Simulation summary

| compound | space group | theory | mean atomic volume [Å3/atom] | experiment |
|---|---|---|---|---|
| Mn$_{2}$Ti Laves phase | - | BEEF-vdW | 12.7 | volume 13.38 Å³/atom (diffraction) |
| corundum-type O$_{3}$Ti$_{2}$ | No. 167 | LAK | 10.6 | volume 10.44 Å³/atom (diffraction) |
| SmPO4 | P21/c | BLYP | 12.6 | volume 11.76 Å³/atom (diffraction) |
| rock-salt NaCl | Fm-3m | optB86b-vdW | 22.1 | volume 22.19 Å³/atom (diffraction) |